Simulation summary

We ran r²SCAN on ScAl3N4 [Pm-3m] (at p = 4 GPa) and found that its total (electronic + ionic) dielectric constant is 31. Experiment gives Sc0.25Al0.75N (alloy, wurtzite, P63mc) a static permittivity of 22 (film, along c, 300 K, capacitance-voltage).

When Al4P3As [I-42m] (-0.5% biaxial strain parallel to (001)) is calculated with GGA-PBEsol, the min. optical phonon freq. at Γ (imag. as negative) is 118.4 cm^-1, the average ε_∞ is 8.610 and the isotropically averaged refractive index n(λ → ∞) is 2.934.

When NaHg2 [P6/mmm] is calculated with GGA-PBE, the electronic density of states near the Fermi level (within about 0.2 eV) is 0.336 states/eV per atom and the ⟨v_F⟩ is 9.661 10⁵ m/s.

When 1T-tin(IV) sulfide ((0001) biaxial strain, ε_∥ = -2.4%, ε_⊥ = 0) is calculated with PBE+D3(BJ), the calculated energy gap is 1.3 eV. In experiments on unstrained SnS2 (2H polytype, hexagonal layered, P-3m1), the band gap is 2.48 eV (single crystal, 0 K, FTIR optical absorption).

When Li2TaVO6 [R3] is calculated with GGA-PBE, the mass density is 5.236 g/cm^3, the mean NN distance is 1.874 Å, the unit cell dimension a is 5.106 Å, the c is 14.40 Å and the V-site bond length averaged over the 6 nearest neighbours is 1.932 Å.

When GaAlO3 [R3c] (uniaxially strained by +0.5% along [1-100]) is calculated with GGA-PBEsol, the E_strain is 0.248 meV/atom and the tension-positive uniaxial stress is 1.674 GPa.

We ran PBE+U on K2MnZnF6 [P4/mmm] and found that its max. atomic spin moment m_s is 4.650 μB.

We ran GGA-PBE on cubic perovskite LaNiO3 and found that its electronic density of states near the Fermi level (within about 0.2 eV) is 0.246 states/eV per atom.

When Ag2NiSn [F-43m] (on the lattice of Cu2NiSn) is calculated with PW91, the calculated energy gap is 0.0 eV.

When MoRu2Al [Fm-3m] is calculated with GGA-PBE, the mean atomic volume is 14 Å3/atom.

When Mn2Fe2N [Cmmm] is calculated with MACE-MPA-0 (machine-learned potential), the mean atomic volume is 10 Å3/atom.

When SrBaRu2O6 [P4/mmm] (-1% biaxial strain in the (001) plane) is calculated with MACE-MPA-0 (machine-learned potential), the mean atomic volume is 13 Å3/atom.